indium (I4/mmm, #139) | optPBE-vdW | theoretical band-gap energy 0.00 eV; vs experiment: band gap = 0 eV (a metal, no gap)